{"formula": "Ru5NiGe3Si3", "sg": "Imm2, no. 44", "xc": "r²SCAN", "lattice constant a [Å]": 4.187, "lattice constant b [Å]": 12.57, "lattice constant c [Å]": 5.883, "density [g/cm³]": 9.292, "mean distance to the nearest neighbour [Å]": 2.534, "shortest distance from Si to its first shell of neighbours [Å]": 2.545}
{"formula": "AgCu2Sn", "sg": "F-43m, no. 216", "xc": "MACE-MPA-0 (machine-learned potential)", "remark": "without LO-TO splitting", "highest zone-center phonon [cm-1]": 155}
{"formula": "rock-salt AgF", "sg": "Fm-3m", "case": "+2.25% biaxial strain in the (001) plane", "xc": "WC", "mean Fermi velocity [10⁵ m/s]": 2.204}
{"formula": "Cu2AlGaO4", "sg": "P-3m1, no. 164", "xc": "PBEsol0", "theoretical band gap [eV]": 2.94, "lab value": "CuAl0.5Ga0.5O2 (alloy, R-3m): band gap 2.84 eV (optical absorption)"}
{"formula": "BaSrHf2O6", "sg": "P4/mmm, no. 123", "case": "+2% uniaxial strain parallel to [001]", "xc": "GLLB-SC", "theoretical band gap [eV]": 6.61}
{"formula": "HfMoNb2N4", "sg": "Pmm2", "xc": "PBEsol", "density of states within about 0.2 eV of the Fermi level [states/eV per atom]": 0.185}
{"formula": "ScTaN2", "sg": "P63/mmc, no. 194", "xc": "PBE", "density of states within about 0.2 eV of the Fermi level [states/eV per atom]": 0.018}
{"formula": "PbTaO3", "sg": "Pm-3m", "xc": "LDA", "remark": "without LO-TO splitting", "highest zone-center phonon [cm-1]": 599}
{"formula": "hexagonal CdTe", "case": "-1% biaxial strain parallel to (0001)", "xc": "Stillinger-Weber (force field)", "energy relative to the unstrained cell [meV/atom]": 1.254, "mean in-plane stress, positive in tension [GPa]": -0.591}
{"formula": "HfZrTiN3", "sg": "P-6m2, no. 187", "case": "+0.5% biaxial strain parallel to (0001)", "xc": "PBE", "strain normal to the (0001) plane [%]": -0.188}
{"formula": "SrCaTa2O6", "sg": "I-42m, no. 121", "case": "+3% biaxial strain parallel to (110)", "xc": "LDA", "theoretical band gap [eV]": 0.00}
{"formula": "Sr2Ca2Co3F14", "sg": "P-62m, no. 189", "xc": "PBE+U", "volume [Å³/atom]": 13.5}
{"formula": "Ba2TiSnO6", "sg": "P4/mmm", "case": "-1.6% biaxial strain in the (100) plane", "xc": "PBEsol", "energy relative to the unstrained cell [meV/atom]": 7.874, "mean in-plane stress, positive in tension [GPa]": -5.841}
{"formula": "WTa3N2", "sg": "Imm2, no. 44", "xc": "LAK", "volume [Å³/atom]": 13.2}
{"formula": "KMgAs", "sg": "P4/nmm, no. 129", "xc": "PW91", "bulk modulus [GPa]": 27}
{"formula": "Ta3PdSi4", "sg": "Pm, no. 6", "xc": "MACE-MPA-0 (machine-learned potential)", "remark": "doubtful: it relaxed to a cell whose proportions differ from the given one's by over 8%", "bulk modulus [GPa]": 197}
{"formula": "Ga5P3As2", "sg": "R3m, no. 160", "xc": "PET-MAD-S 1.6 (machine-learned potential)", "shear modulus (Hill average) [GPa]": 45.53, "Young's modulus (Hill average) [GPa]": 112.7, "elastic constant C11 [GPa]": 140.1, "elastic constant C12 [GPa]": 41.55, "elastic constant C13 [GPa]": 32.64, "elastic constant C33 [GPa]": 150.8}
{"formula": "Ba2MnHgS4", "sg": "P4/mmm, no. 123", "case": "without spin polarization", "xc": "LDA", "remark": "doubtful: it includes the strain energy of another functional's geometry", "energy relative to the ferromagnetic start [meV per Mn atom]": 643.7}
{"formula": "KBiPb2O6", "sg": "I-42m, no. 121", "xc": "MACE-MPA-0 (machine-learned potential)", "remark": "without LO-TO splitting", "highest zone-center phonon [cm-1]": 601}
{"formula": "Ga5PSb4", "sg": "P4/mmm, no. 123", "xc": "r²SCAN", "lattice constant a [Å]": 3.627, "lattice constant c [Å]": 16.51, "density [g/cm³]": 6.627, "mean distance to the nearest neighbour [Å]": 2.941, "shortest distance from Sb to its first shell of neighbours [Å]": 2.982, "longest distance from Sb to its first shell of neighbours [Å]": 3.627}
{"formula": "LiPt6Mg", "sg": "P4/mmm, no. 123", "case": "with the lattice vectors of LiPt6Zn", "xc": "PBEsol", "density of states within about 0.2 eV of the Fermi level [states/eV per atom]": 0.711}
{"formula": "SrCu2O2", "sg": "I41/amd, no. 141", "case": "+1.6% biaxial strain parallel to (001)", "xc": "PBE", "strain normal to the (001) plane [%]": -1.120}
{"formula": "Mo3WTe8", "sg": "Imm2, no. 44", "case": "-2% biaxial strain parallel to (010)", "xc": "rev-vdW-DF2", "volume [Å³/atom]": 24.6}
{"formula": "Zn2SnGeO6", "sg": "R3, no. 146", "case": "+1% biaxial strain parallel to (0001)", "xc": "PET-OMAD-S (machine-learned potential)", "volume [Å³/atom]": 10.8}